{"formula": "CuAgIn2S4", "sg": "P-4m2", "case": "1 + 1 superlattice", "xc": "PBE+D3(BJ)", "remark": "doubtful: the gap is so narrow that the bands may be crossed or inverted", "calculated band gap [eV]": 0.1}
{"formula": "ordered WS1.5Se0.5", "sg": "P3m1", "xc": "PBE0@PBE", "calculated band gap [eV]": 1.9}
{"formula": "HfSTe", "sg": "C2/m", "xc": "HSE06 hybrid DFT", "calculated band gap [eV]": 0.0}
{"formula": "molybdenum sulfide selenide (MoSeS)", "sg": "Pm", "case": "superlattice, 1/1 stacking", "xc": "GW (G₀W₀@PBE)", "calculated band gap [eV]": 1.0, "experiment": "MoSeS (Janus 1H monolayer, P3m1): optical gap = 1.75 eV (monolayer, 77 K, photoluminescence)"}
{"formula": "NbNi3", "sg": "Pmmn", "xc": "GGA-PBEsol", "calculated band gap [eV]": 0.0}
{"formula": "TiNbCo2Pt2Al2", "sg": "Pmmm", "case": "superlattice, 2/2 stacking", "xc": "GGA-PBEsol", "calculated band gap [eV]": 0.0}
{"formula": "ZrTi2VGe4", "sg": "Pmmm", "xc": "RPBE", "calculated band gap [eV]": 0.0}
{"formula": "Ta2Nb2CN2", "sg": "Pmm2", "case": "superlattice, 2/2 stacking", "xc": "GGA-PBE", "calculated band gap [eV]": 0.0}